AgC3O3N2H3S (P21/c): calculated and measured properties

Volume. Calculations give 10.74 Å³/atom with r2SCAN+D4 and 10.58 Å³/atom with r2SCAN+rVV10. Experiment gives 11.23 Å³/atom (298 K, diffraction).